First-principles data

* Sn2Ge2SSeTe2 (space group Pm), superlattice with 4/4 periodicity: HSE06@PBE calculated band-gap energy 0.63 eV
* SbNbC2, 2D form, 2L, θ = 180°, Sb atop C: HSE03 calculated band-gap energy 0.57 eV
* Ni2SeS (space group R3m), 2 + 2 superlattice: DFT (PBEsol) calculated band-gap energy 0.00 eV
* InGaSeTe, sheet, two layers, turned 180°, Te over a hollow: HSEsol calculated band-gap energy 1.54 eV
* TiNbCuRuAl4 (space group P-4m2), superlattice with 2/2 periodicity: revPBE calculated band-gap energy 0.00 eV
* BaSrCa2N2Cl2 (space group R3m), superlattice with 1/1 periodicity: B3LYP calculated band-gap energy 2.99 eV
* YAuZn (space group I4mm): r2SCAN+rVV10 calculated band-gap energy 0.00 eV
* BaLaAl2Si2 (space group P6mm), superlattice with 1/1 periodicity: PW91 calculated band-gap energy 0.00 eV
* Li2TaNbO6 (space group R3), superlattice with 1/1 periodicity: GW (G0W0@PBE) calculated band-gap energy 5.13 eV
* Mg2SnGeO6 (space group Pm), superlattice with 2/2 periodicity: PBE0@PBE calculated band-gap energy 2.48 eV
* Co3Ge2 (space group P-6m2): r2SCAN+rVV10 calculated band-gap energy 0.00 eV
* diamond cubic Si (space group Fd-3m): PW91 calculated band-gap energy 0.73 eV [measured: band gap = 1.12 eV (cubic, 298 K)]
* molybdenum(IV) telluride (MoTe2), 2D form: DFT (PBE) calculated band-gap energy 1.11 eV
* BiSbSeTe2, sheet, two layers, parallel, Te over Sb: PBE+D3 calculated band-gap energy 0.50 eV
* zinc-blende SiGe: DFT (PBE) calculated band-gap energy 0.61 eV [measured: Si0.5Ge0.5 (alloy, amorphous): optical gap = 1.43 eV (film, hydrogenated a-Si,Ge:H, about 50 at.% Ge, magnetron sputtered, Tauc plot)]
* wurtzite mercury(II) sulfide (space group P63mc): PBE+D3 calculated band-gap energy 0.00 eV [measured: HgS (red HgS, P3121): band gap = 2.1 eV]
* NaAgO (space group P-42m), 2 + 2 superlattice: r2SCAN meta-GGA calculated band-gap energy 0.99 eV
* hafnium titanate (HfTiO4) (space group I-4m2), superlattice with 1/1 periodicity: GW (G0W0@PBE) calculated band-gap energy 3.87 eV [measured: HfTiO4 (orthorhombic, Pbcn): optical gap = 3.42 eV (film, as deposited, indirect allowed transition, XPS Hf:Ti 0.48:0.52, optical absorption)]
* SbAsS2I2 (space group P21/m), superlattice with 4/4 periodicity: vdW-DF-cx calculated band-gap energy 1.22 eV
* HfSTe, 2D form, bilayer, parallel stacking, S over Hf: LDA (VWN) calculated band-gap energy 0.00 eV
* Mo6IrPt (space group P-4m2), 2 + 2 superlattice: DFT (PBE) calculated band-gap energy 0.00 eV
* InGaS2, 2D form, double layer, 180° relative rotation, S facing a hollow of the other layer: HSE06 hybrid DFT calculated band-gap energy 2.36 eV
* half-Heusler ZrNiGe (space group F-43m): HSE03 calculated band-gap energy 0.72 eV
* SnGeTe2 (space group P3m1), superlattice with 3/3 periodicity: DFT (PBEsol) calculated band-gap energy 0.17 eV
* CaMg2Sb2 (space group P-3m1): HSE06@PBE calculated band-gap energy 1.46 eV
* SnGeO4 (space group P-421m), 2 + 2 superlattice: DFT-LDA calculated band-gap energy 0.77 eV
* Ga2TeSe, 2D form, untwisted bilayer, Se facing a hollow of the other layer: GLLB-SC calculated band-gap energy 1.62 eV
* Bi2Se2Te, 2D form, bilayer, parallel stacking, Se over Bi: DFT-LDA calculated band-gap energy 0.72 eV
* TaAsP (space group P2/m), 1 + 1 superlattice: r2SCAN meta-GGA calculated band-gap energy 0.00 eV
* gallium monoarsenide (GaAs) (space group R-3m): HSE06@PBE calculated band-gap energy 0.74 eV [measured: GaAs (cubic, F-43m): band gap = 1.42 eV (direct)]
* LaGaO3 (space group Pm-3m): HSE06@PBE calculated band-gap energy 5.05 eV [measured: LaGaO3 (Pnma): band gap = 4.4 eV]
* GeSb2Te4, sheet, two layers, parallel, Te over Te: HSE06 hybrid DFT (remark: doubtful: the step to a band edge, which was taken from another method's bands, may not hold here) calculated band-gap energy 0.00 eV